Simulation summary

At the HSE06 level, SrCuO2 in Cmcm (-1.2% uniaxial strain along [001]) shows a calculated band gap of 0.00 eV. As measured, SrCuO2 (Cmcm) has an optical gap of 1.42 eV (roughly, for light polarised along the Cu–O chains, at 300 K, by optical absorption and photoreflectance, on a single crystal).

According to revM06, C6H9FO4 in #19 (external pressure of 4 GPa) has a calculated band gap of 7.97 eV.

According to HSE06, PbLu in #141 has a calculated band gap of 0.00 eV.

At the HSE06+D3(BJ) level, ScCl3 (scandium trichloride) in #12 (external pressure of 2 GPa) shows a calculated band gap of 4.33 eV.

According to PBEsol, ordered Sr0.5Ca0.5Ni2F6 in #12 (biaxially strained by -1% in the (001) plane) has a calculated band gap of 1.46 eV.

According to r2SCAN, Ir3Ce in #166 (under uniaxial strain of +1.6% in the [11-20] direction, other dimensions fixed) has a calculated band gap of 0.00 eV. Experiment gives unstrained Ir3Ce (R-3m) a band gap of 0 eV (a metal, no gap).

According to LDA (VWN), ordered BaSe0.5Te0.5 in #129 has a calculated band gap of 1.40 eV.

At the HSE06+D3 level, C11H13ClN2O in #2 (+1.5% uniaxial deformation along [100]) shows a calculated band gap of 4.19 eV.

According to HSE06, Pd5Re in #65 (biaxially strained by -2.4% in the (001) plane) has a calculated band gap of 0.00 eV.

According to HSE06, anti-CdI2-type dititanium monoxide (+1% uniaxial deformation along [0001]) has a calculated band gap of 0.00 eV.

At the GW (G₀W₀@HSE06) level, Pb6S2SeTe3 in #12 shows a calculated band gap of 1.08 eV.

At the revTPSS level, Ag5SbO4Te in #129 shows a calculated band gap of 0.00 eV.